Experiment gives Ba3S7Zr2 (P42/mnm) a band gap of 1.28 eV (single crystal, 295 K, photoluminescence peak). At the HSE03 level, Ba3S7Zr2 in I4/mmm, #139 shows a computed direct band gap of 1.423 eV.

According to PBE, rutile F2Fe has a computed direct band gap of 0.413 eV.

Experiment gives unstrained MgO (Fm-3m) a band gap of 7.8 eV. At the LDA level, MgO (+1% [111] uniaxial strain) shows a computed direct band gap of 4.606 eV.

At the HSEsol level, Mo3O12W in Pm, #6 shows a computed direct band gap of 3.511 eV.

At the PW91 level, Ba2O6TiZr in P4/mmm, #123 ((001) plane strained biaxially by +1%) shows a computed direct band gap of 2.251 eV.

According to HSE06@PBE, Mg3O4Zn in Pm-3m, #221 (-0.5% [110] uniaxial strain) has a computed direct band gap of 4.879 eV.

Experimentally, unstrained O2Si (P42/mnm) has an optical gap of 8.75 eV (single crystal, 290 K, optical absorption threshold). At the LDA (VWN) level, stishovite (O2Si) in P42/mnm, #136 (+3% [110] uniaxial strain) shows a computed direct band gap of 5.065 eV.

According to HSE06@PBE, gamma-SnF2 in P41212 (+4.5% uniaxial strain along [001]) has a computed direct band gap of 4.801 eV.

At the PBE0@PBE level, Ge4S3Se in Imm2, #44 shows a computed direct band gap of 1.761 eV.

According to LDA+U, Hf2O6PbSr in Fm-3m, #225 (in the PbSrTi2O6 lattice) has a computed direct band gap of 3.777 eV.

At the PBE level, Cd3HgS6Zn2 in P3m1, #156 (in the Cd3HgZn2Se6 lattice) shows a computed direct band gap of 0.427 eV.

According to PBEsol, BaO9Pb3Sr2 in P-3m1, #164 (in the BaSr2Ti3O9 lattice) has a computed direct band gap of 1.185 eV.

At the PBEsol level, AlGa2InO6 in R3, #146 ((0001) plane strained biaxially by -3%) shows a computed direct band gap of 3.046 eV.

At the RPBE level, HfO4Si in P-4m2, #115 shows a computed direct band gap of 2.180 eV.

According to HSE06@PBE, CCsNS in Pnma, #62 (shear strain of +2.4% between the [010] and [001] directions) has a computed direct band gap of 5.367 eV.

According to HSE06@PBE, a 2D slab of O4SSn has a computed direct band gap of 5.574 eV.

According to PBE0@PBE, MgO6Sn5 in P4mm, #99 has a computed direct band gap of 2.648 eV.

In experiments on unstrained NSc (rock-salt, Fm-3m), the smallest direct gap is 2.1 eV. At the PBEsol level, NSc in F-43m, #216 (in the GaN lattice) shows a computed direct band gap of 2.244 eV.

At the HSE06 level, Ge3Ru4Si in R3, #146 (remark: doubtful: the step to a band edge, which was taken from another method's bands, may not hold here) shows a computed direct band gap of 0.630 eV.

According to RPBE, AlGa2In2N5 in R3m, #160 has a computed direct band gap of 0.706 eV.

According to LDA, Pb4S2SnTe3 in C2/m, #12 (ε_biax = +1% in the (001) plane, all other strains zero) (remark: doubtful: the gap is so narrow that the bands may be crossed or inverted) has a computed direct band gap of 0.126 eV.

At the HSE06@PBE level, S3Se5Sn4 in Cm, #8 (uniaxially strained by +1% along [100], zero transverse strain) shows a computed direct band gap of 1.049 eV.

According to GW (G₀W₀@PBE), AlN2Sc in P-6m2, #187 has a computed direct band gap of 2.689 eV.

According to HSE06@PBE, AlGa5P6 in P3m1, #156 (-1% [1-100] uniaxial strain) has a computed direct band gap of 2.166 eV.

In experiments on unstrained SZn (sphalerite, F-43m), the band gap is 3.67 eV. According to PBE0@PBE, zinc-blende SZn in F-43m, #216 ((111) plane strained biaxially by +0.5%) has a computed direct band gap of 4.001 eV.

According to PBE0, ScYO3 in P63/mmc has a computed direct band gap of 5.681 eV.

At the HSE06@PBE level, Ba2GeO6Zr in I4/mmm, #139 (in the Ba2ZrPbO6 lattice) shows a computed direct band gap of 4.161 eV.

Measurements on unstrained InP (F-43m) find a band gap of 1.41 eV. According to HSE06, InP (-3% [110] uniaxial strain) has a computed direct band gap of 1.131 eV.

According to GLLB-SC, Al2GaN6Sc2Y in C2, #5 (at a pressure of 6 GPa) has a computed direct band gap of 3.474 eV.

At the HSE06@PBE level, ilmenite-type AsLiO3 ((0001) plane strained biaxially by -0.8%) shows a computed direct band gap of 5.890 eV.

According to PBE, Al2AsGaSb2 in Imm2, #44 has a computed direct band gap of 0.424 eV.

At the r²SCAN level, HfO5W in Amm2, #38 shows a computed direct band gap of 0.475 eV.